Simulation summary

rock-salt LaSe (Fm-3m)
functional: PET-OMATPES (a learned potential that was trained on r2SCAN), at its own relaxed structure and not DFT's
formation energy: -2.3 eV/atom
expt.: formation enthalpy = -405 kJ/mol (cubic, 298 K)

monoclinic As2Te3
functional: DFT-LDA
unit cell dimension a: 13.946 angstrom
lattice constant b: 4.006 angstrom
c: 9.667 angstrom
∠(a, c): 96.41 deg
expt.: a = 14.4 Å (300 K, on the paper's own axes)

tetragonal Br5CsPb2 (I4/mcm, No. 140)
functional: vdW-DF3-opt2
unit cell dimension a: 8.463 angstrom
c: 14.816 angstrom
expt.: a = 8.476, c = 15.197 Å (powder XRD)

monoclinic Ba2Cu3NaS5 (C2/m, No. 12), at the r2SCAN geometry
functional: r2SCANh
calculated minimum direct energy gap: 1.77 eV